Formula & Symmetry & Theory & Remark & Result & measured \\
\hline
Co6Ni4Pd3Cu11 & P2/m, No. 10 & DFT (r2SCAN) & the magnetic order is undecided & maximum on-site magnetic moment 2.02 μ_B; J_s 0.58 T; absolute spin polarisation at the Fermi level 51 %; energy of the lowest non-ferromagnetic order relative to the ferromagnetic state -1 meV per magnetic atom & - \\
Cs3Fe2GaO6 & P21 & DFT (r2SCAN) & - & maximum on-site magnetic moment 3.57 μ_B; J_s 0.00 T; energy of the lowest non-ferromagnetic order relative to the ferromagnetic state -453 meV per magnetic atom & - \\
Fe2AgGe & P-1, No. 2 & DFT (r2SCAN) & the magnetic order is undecided & maximum on-site magnetic moment 2.69 μ_B; J_s 1.01 T; absolute spin polarisation at the Fermi level 11 %; energy of the lowest non-ferromagnetic order relative to the ferromagnetic state 0.0 meV per magnetic atom & - \\
Fe3TaSe5 & P2_1, No. 4 & r²SCAN+rVV10 & - & maximum on-site magnetic moment 3.12 μ_B; J_s 0.00 T; energy of the lowest non-ferromagnetic order relative to the ferromagnetic state -179 meV per magnetic atom & - \\
Fe2Ti2O7 & Cc, No. 9 & r²SCAN+U & - & maximum on-site magnetic moment 3.95 μ_B; J_s 0.00 T; energy of the lowest non-ferromagnetic order relative to the ferromagnetic state -122 meV per magnetic atom & - \\
Cr2GeO5 & P4_1, No. 76 & r²SCAN+U & - & maximum on-site magnetic moment 2.34 μ_B; J_s 0.00 T; energy of the lowest non-ferromagnetic order relative to the ferromagnetic state -54 meV per magnetic atom & - \\
Co5Al2Te3 & P4/nmm, No. 129 & r²SCAN+rVV10 & - & maximum on-site magnetic moment 1.63 μ_B; J_s 0.00 T; absolute spin polarisation at the Fermi level 0.00 %; energy of the lowest non-ferromagnetic order relative to the ferromagnetic state -46 meV per magnetic atom & - \\
CsFe2O4 & P6322 & r²SCAN+U & - & maximum on-site magnetic moment 3.41 μ_B; J_s 0.00 T; energy of the lowest non-ferromagnetic order relative to the ferromagnetic state -176 meV per magnetic atom & - \\
CuC & P-3m1, No. 164 & r²SCAN+rVV10 & the magnetic order is undecided & maximum on-site magnetic moment 0.11 μ_B; J_s 0.01 T; absolute spin polarisation at the Fermi level 6 % & - \\
Fe11O16 & Cm, No. 8 & r²SCAN+U & the magnetic order is undecided & maximum on-site magnetic moment 3.96 μ_B; J_s 1.00 T; energy of the lowest non-ferromagnetic order relative to the ferromagnetic state -146 meV per magnetic atom & - \\
BiFeSiO5 & Cc, No. 9 & r²SCANh & - & maximum on-site magnetic moment 3.89 μ_B; J_s 0.00 T; energy of the lowest non-ferromagnetic order relative to the ferromagnetic state -112 meV per magnetic atom & - \\
Ca3Ti3Cu4 & P6_3/m, No. 176 & DFT (r2SCAN) & the magnetic order is undecided & maximum on-site magnetic moment 0.81 μ_B; J_s 0.00 T; absolute spin polarisation at the Fermi level 0.00 %; energy of the lowest non-ferromagnetic order relative to the ferromagnetic state -2 meV per magnetic atom & - \\
ZnAl2TaS6 & R-3m & r²SCAN+rVV10 & - & maximum on-site magnetic moment 0.19 μ_B; J_s 0.02 T; absolute spin polarisation at the Fermi level 4 %; energy of the lowest non-ferromagnetic order relative to the ferromagnetic state 4 meV per magnetic atom & - \\
Cs4Li2Cu4CoAlF24 & P1, No. 1 & r²SCAN+U & the magnetic order is undecided & maximum on-site magnetic moment 3.06 μ_B; J_s 0.09 T; energy of the lowest non-ferromagnetic order relative to the ferromagnetic state -58.1 meV per magnetic atom & - \\
InCrO2 & R-3m, No. 166 & r²SCAN+U & - & maximum on-site magnetic moment 2.44 μ_B; J_s 0.00 T; absolute spin polarisation at the Fermi level 0.00 %; energy of the lowest non-ferromagnetic order relative to the ferromagnetic state -7.1 meV per magnetic atom & - \\
Ni3Pd13Te2 & C2/m, No. 12 & DFT (r2SCAN) & the magnetic order is undecided & maximum on-site magnetic moment 1.16 μ_B; absolute spin polarisation at the Fermi level 14 % & - \\
Mn3CrO2F4 & Ibca & r²SCAN+U & - & maximum on-site magnetic moment 4.18 μ_B; J_s 0.09 T; energy of the lowest non-ferromagnetic order relative to the ferromagnetic state -41.9 meV per magnetic atom & - \\
MnInAl2 & Cmcm, No. 63 & DFT (r2SCAN) & the magnetic order is undecided & maximum on-site magnetic moment 3.40 μ_B; J_s 0.00 T; absolute spin polarisation at the Fermi level 0.00 %; energy of the lowest non-ferromagnetic order relative to the ferromagnetic state -1 meV per magnetic atom & - \\
MnCrRuO6 & P4_2nm, No. 102 & r²SCAN+U & - & maximum on-site magnetic moment 2.60 μ_B; J_s 0.39 T; absolute spin polarisation at the Fermi level 96 % & - \\
Mn5TeCl9 & P2_1/c, No. 14 & r²SCAN+rVV10 & - & maximum on-site magnetic moment 4.40 μ_B; J_s 0.00 T; energy of the lowest non-ferromagnetic order relative to the ferromagnetic state -51 meV per magnetic atom & - \\
TiNbSe3 & P6_322, No. 182 & vdW-DF3-opt2 & - & maximum on-site magnetic moment 0.10 μ_B; J_s 0.01 T; absolute spin polarisation at the Fermi level 50 % & - \\
MnScMoO4 & Imma & r²SCAN+U & - & maximum on-site magnetic moment 4.09 μ_B; J_s 0.00 T; energy of the lowest non-ferromagnetic order relative to the ferromagnetic state -82 meV per magnetic atom & - \\
ZrV2O5 & Cc, No. 9 & r²SCAN+U & the magnetic order is undecided & maximum on-site magnetic moment 1.55 μ_B; J_s 0.21 T; energy of the lowest non-ferromagnetic order relative to the ferromagnetic state -6 meV per magnetic atom & - \\
MnNi2Al2 & I4mm & DFT (r2SCAN) & the magnetic order is undecided & maximum on-site magnetic moment 3.65 μ_B; J_s 0.76 T; absolute spin polarisation at the Fermi level 21 %; energy of the lowest non-ferromagnetic order relative to the ferromagnetic state 0.0 meV per magnetic atom & - \\
Ti2TaVN6 & P4mm, No. 99 & DFT (r2SCAN) & the magnetic order is undecided & maximum on-site magnetic moment 0.15 μ_B; J_s 0.03 T; absolute spin polarisation at the Fermi level 53 %; energy of the lowest non-ferromagnetic order relative to the ferromagnetic state 2 meV per magnetic atom & - \\
LiMnO2 & I-42d, No. 122 & hybrid DFT (HSE06) & - & maximum on-site magnetic moment 3.16 μ_B; J_s 0.00 T; energy of the lowest non-ferromagnetic order relative to the ferromagnetic state -71 meV per magnetic atom & LiMnO2 (Pmmn): ordered moment = 3.69 μB (for Mn, 11 K, neutron powder diffraction) \\
WFe3 & Cmcm & DFT (r2SCAN) & - & maximum on-site magnetic moment 2.80 μ_B; J_s 1.43 T; absolute spin polarisation at the Fermi level 22 %; energy of the lowest non-ferromagnetic order relative to the ferromagnetic state 79 meV per magnetic atom & - \\
Ce2Fe3Ni & R-3m, No. 166 & r²SCAN+rVV10 & - & maximum on-site magnetic moment 2.49 μ_B; J_s 0.00 T; absolute spin polarisation at the Fermi level 0.00 % & - \\
RbLiFe2O4 & Pna21 & r²SCAN+U & - & maximum on-site magnetic moment 3.70 μ_B; J_s 0.00 T; energy of the lowest non-ferromagnetic order relative to the ferromagnetic state -276 meV per magnetic atom & - \\
Cs2EuO2 & P-1 & DFT (r2SCAN) & - & maximum on-site magnetic moment 6.32 μ_B; J_s 0.51 T; absolute spin polarisation at the Fermi level 92 %; energy of the lowest non-ferromagnetic order relative to the ferromagnetic state 8 meV per magnetic atom & - \\
TiRu3O6 & P2_1/c, No. 14 & r²SCAN+U & - & maximum on-site magnetic moment 0.90 μ_B; J_s 0.00 T; absolute spin polarisation at the Fermi level 0.00 % & - \\
V2OI2 & I4/mmm & r²SCAN+rVV10 & - & maximum on-site magnetic moment 1.95 μ_B; J_s 0.00 T; energy of the lowest non-ferromagnetic order relative to the ferromagnetic state -348 meV per magnetic atom & - \\